DFT results

cubic TaGe [Fm-3m, no. 225]; TPSS; mean atomic volume: 17.9 Å^3/atom
cubic ScCaRaPO6 [F-43m, no. 216]; PET-MAD-S 1.6 (machine-learned potential); isotropic aggregate V_P: 6.548 km/s; isotropic aggregate V_S: 3.285 km/s; elastic Debye temperature θ_D: 483.6 K
L12 Pd3La [Pm-3m, no. 221]; DFT-PBEsol; mean atomic volume: 17.9 Å^3/atom; vs measured: volume 18.89 Å³/atom (diffraction)
tetragonal NiCo3Fe3 [I4mm, no. 107], +2.4% biaxial strain parallel to (110), zero out-of-plane strain; DFT (r2SCAN); mean NN distance: 2.501 Å; shortest Fe–X distance (X in the first shell): 2.513 Å; longest center-to-vertex distance in the Fe coordination polyhedron: 2.707 Å
monoclinic BiInSb2S3Te3 [Cm, no. 8], Cm ordering, 100% unlike pairs; rev-vdW-DF2; onset of the high-absorption region (α ≥ 10/μm): 0.997 eV; reflectance at 589 nm: 59.36 %; extinction coefficient k at 589 nm: 3.712; refractive index at 193 nm: 1.278; extinction coefficient k at 193 nm: 1.583
cubic AuNi3C [Pm-3m, no. 221], in the Ni3AuO lattice; DFT-PBEsol; C44: 43.96 GPa; largest on-site spin moment: 0.174 μB; Poisson's ratio (Hill): 0.371; isotropic aggregate V_P: 5.057 km/s; isotropic aggregate V_S: 2.289 km/s; elastic Debye temperature θ_D: 344.6 K
Ge2HfSiO8 [Pmmm], on the lattice of Ge2TiSiO8; DD-r2SCANH; calculated direct band gap: 4.763 eV
tetragonal ordered Mo0.5W0.5Si2 [P4/nmm, no. 129], (001) in-plane biaxial strain of +2%; WC; calculated E_gap: 0.00 eV